First-principles data

RbYS2 in R-3m was studied in DFT-HSE06, where its calculated band gap equals 3.26 eV. In the lab, RbYS2 (R-3m) shows a band gap of 4.04 eV (doped, band edge in photoluminescence excitation).
Within an optimally tuned hybrid with spin-orbit coupling, monoclinic Na2ZnGeO4 in Pc, no. 7 is found to have a calculated band gap of 6.06 eV.